Computed values

* Ni8AuInSn2 [No. 156], at 8 gigapascals: r²SCAN V/N 12.8 Å³/atom
* In3Al2Sb3As2 [No. 8], under biaxial strain of -2% in the (001) plane: PBEsol V/N 28.9 Å³/atom
* Mg4ZnS5 [No. 160], under uniaxial strain of +1.5% in the [11-20] direction: PBEsol V/N 21.9 Å³/atom
* Ca5Ga2P4 [No. 64], at 4 gigapascals: r²SCAN V/N 24.8 Å³/atom
* Rb2NiBr5 [No. 107]: PET-OMat-S (machine-learned potential) V/N 35.8 Å³/atom
* AlB5N6 [No. 156], under biaxial strain of -1.2% in the (10-10) plane: r²SCAN V/N 6.5 Å³/atom
* NbMoF6 [No. 225]: r²SCAN V/N 17.4 Å³/atom
* PtPd3Ge2Si2 [No. 99]: PET-OMat-S (machine-learned potential) V/N 15.4 Å³/atom
* S [R-3m]: r2SCAN+D3(BJ) V/N 21.4 Å³/atom; vs experimental value: S (Fddd): volume 25.78 Å³/atom (diffraction)
* C30H10F6N2O4S2 [No. 14], at 2 gigapascals: r2SCAN+D3(BJ) V/N 9.8 Å³/atom; vs experimental value: C30H10F6N2O4S2 (P21/c) at ambient pressure: volume 11.15 Å³/atom (296 K, diffraction)
* BaCu3O4 [No. 65], under uniaxial strain of +2.25% in the [001] direction: r²SCAN V/N 15.2 Å³/atom; vs experimental value: unstrained BaCu3O4 (Cmmm): volume 14.80 Å³/atom (diffraction)
* Zr2Zn3Al3 [Pmmm], -1.5% biaxial strain in the (100) plane: r²SCAN V/N 16.3 Å³/atom
* tetragonal Nb5Ge3, at 5 gigapascals: HSE06 V/N 16.2 Å³/atom
* ZrNb2Ti3Ge2Si [No. 38]: MACE-MPA-0 (machine-learned potential) V/N 16.7 Å³/atom
* RuNi2Pt2Pd [No. 119]: r²SCAN (remark: doubtful) V/N 13.5 Å³/atom
* Sc3InGaN5 [No. 44], under biaxial strain of -4.5% in the (001) plane: r²SCAN V/N 10.6 Å³/atom
* TiPt4Te10 [No. 12], at 3 gigapascals: rev-vdW-DF2 V/N 24.5 Å³/atom
* pyrite-type iridium(IV) oxide, under biaxial strain of -3% in the (001) plane: r²SCAN V/N 9.5 Å³/atom; vs experimental value: unstrained IrO2 (P42/mnm): volume 10.68 Å³/atom (diffraction)
* BaSrCdLaTe4 [No. 74], Imma-type order, 50% pairs of dissimilar atoms: r²SCAN V/N 36.4 Å³/atom
* NbV4Rh [No. 216], under uniaxial strain of -3% in the [001] direction: r²SCAN V/N 14.1 Å³/atom
* Ba2Cu4Sn3Bi [No. 115], under biaxial strain of -1% in the (100) plane: PBEsol V/N 23.0 Å³/atom
* Ga2AlN2P [No. 186], under uniaxial strain of -3% in the [1-100] direction: rev-vdW-DF2 V/N 14.0 Å³/atom
* C6H10Br2N2Pt [P21/c], at 4 GPa: optB88-vdW V/N 9.7 Å³/atom; vs experimental value: C6H10Br2N2Pt (P21/c) at ambient pressure: volume 12.18 Å³/atom (190 K, diffraction)
* Sc4C3 [No. 220], under biaxial strain of -2.4% in the (110) plane: r²SCAN V/N 13.0 Å³/atom
* HgZnTe2 [No. 186]: PBEsol V/N 31.2 Å³/atom
* C5H12Cl2N4OZn [P-1]: HSE06+D3(BJ) V/N 10.6 Å³/atom; vs experimental value: volume 11.14 Å³/atom (100 K, diffraction)
* titanium(IV) oxide(B), under uniaxial strain of -0.5% in the [100] direction: rigid-ion Morse (force field) (remark: doubtful: it relaxed to a cell whose proportions differ from the given one's by over 8%) V/N 12.2 Å³/atom; vs experimental value: unstrained TiO2 (P42/mnm): volume 10.41 Å³/atom (diffraction)
* BaLuTe2Br [No. 123]: HSE06 V/N 37.0 Å³/atom
* Ti3SnO8 [P2], +1.5% uniaxial strain along [100]: PET-OMat-S (machine-learned potential) V/N 11.0 Å³/atom
* LaO2 [No. 136]: PBEsol V/N 16.0 Å³/atom
* C7H8O2Te [No. 2], under uniaxial strain of -1.5% in the [010] direction: rVV10 V/N 10.5 Å³/atom
* RuPtAl2 [Pmmm], P4/mmm order with 33% unlike pairs: PET-MAD-S 1.6 (machine-learned potential) V/N 13.7 Å³/atom